According to GGA-PBEsol, a (100) slab of InO3Sc (C2/m, No. 12) (5.7 Å thin film) has an E_vac − E_VBM of 6.2 eV. According to r²SCAN, the (111) surface of PdTe2 (Pa-3) (11.4 Å film) has a specific surface energy of 0.5 J/m². According to GGA-PBEsol, C4NbTaW2 (P3m1, No. 156) has a D(E) averaged from about 0.4 eV below to about 0.4 eV above E_F of 0.355 states/eV per atom. At the revPBE level, a (110) slab of NbRu2Ti (P4/mmm, No. 123) (8.6 Å thin film) (remark: doubtful) shows a D(E) averaged from about 0.2 eV below to about 0.2 eV above E_F of 0.766 states/eV per atom. According to WC, the neutral point defect Si(C) (next to 2 C and 2 Si) in C3Si (P-4m2, No. 115) (biaxially strained by +1% in the (001) plane, supercell of 32 atoms, silicon-rich) (remark: doubtful: it includes the strain energy of another functional's geometry) has a formation enthalpy of 3.5 eV. At the PET-MAD-S 1.6 (machine-learned potential) level, the neutral point defect V(Os) in skutterudite As12LaOs4 (pure-element reservoirs, 34-atom supercell) shows a formation enthalpy of 3.0 eV. According to GGA-PBEsol, GeHfO8Sn2 (P-4m2, No. 115) has an atomic volume of 27 Å3/atom. Measurements on the (111) surface of Ag (Fm-3m) find a work function of 4.6 eV (fcc, (111) face, 300 K, UPS secondary electron cutoff). According to GGA-PBEsol, a (111) slab of fcc Ag (21.5 Å thin film) has an electron work function of 4.6 eV. According to GGA-PBEsol, a (001) slab of In3Ru (P42/mnm, No. 136) (10.8 Å thin film) has an electron work function of 4.3 eV. At the GGA-PBEsol level, the point defect As(N) (next to 3 W and 2 Zr) in N2WZr (P-6m2, No. 187) (1 out of 16) (remark: doubtful) shows a ΔE_sub of 3.6 eV. As measured, bulk O2Ti (brookite, Pbca) has a band gap of 3.2 eV. According to HSE, a (010) slab of brookite (O2Ti) (4.6 Å thin film) has a calculated band gap of 4.9 eV. According to r²SCAN, Al3AsPSb (Cm, No. 8) has a calculated band gap of 1.2 eV. At the GGA-PBE level, CN4Nb3Ti2 (Immm, No. 71) shows a calculated band gap of 0.0 eV. According to r²SCAN, ZrTe2 (P-3m1) has a D(E) averaged from about 0.2 eV below to about 0.2 eV above E_F of 0.274 states/eV per atom and a ⟨v_F⟩ of 5.238 10⁵ m/s. According to vdW-DF2, ordered Ge0.5Si0.5O2 (C2221, No. 20) has an E_form of -2.1 eV per atom. At the r²SCAN level, Li2ScInO4 (I-4m2) shows a θ_D from the mean sound velocity of 574.1 K. According to GGA-PBE, the neutral point defect In(As) in AsIn (Imm2, No. 44) (biaxially strained by +2.25% in the (110) plane, supercell of 32 atoms, arsenic-rich) (remark: doubtful) has a formation enthalpy of 2.2 eV. At the PET-MAD-S 1.6 (machine-learned potential) level, AgLiS (Cmcm, No. 63) shows an atomic volume of 19 Å3/atom. In the lab, bulk Sc2O3 (Ia-3) shows a band gap of 5.7 eV. According to GGA-PBEsol, the (11-20) surface of Sc2O3 (R-3) (5.4 Å film) has a calculated minimum direct band gap of 3.592 eV. At the DFT-LDA level, a (110) slab of CoFeNi2 (P4mm, No. 99) (6.9 Å thin film) shows a magnetic moment per atom of 1.4 μ_B/atom. At the PET-OMat-S+D3(BJ) (machine-learned potential) level, the point defect Hg(In) in Al2GaInP4 (Pm, No. 6) (1 out of 4) shows a ΔE_sub of 1.3 eV. According to r²SCAN, Ge2Se3Sn4Te3 (Pm, No. 6) has a calculated max. energy gap near E_F of 0.403 eV and a calculated gap between the highest occupied and lowest unoccupied levels of 0.403 eV. According to GGA-PBE, a (111) slab of CaF2-type NiSi2 (15.7 Å thin film) has an average distance from each atom to its closest neighbor of 2.339 Å, a separation of the film's two opposite outermost atomic planes of 13.92 Å and a separation of the closest pair of atoms of 2.318 Å. According to PBE0@PBE, ordered Hf0.75Zr0.25O2 (Pmm2, No. 25) has a calculated max. energy gap near E_F of 7.086 eV and a calculated gap between the highest occupied and lowest unoccupied levels of 7.086 eV.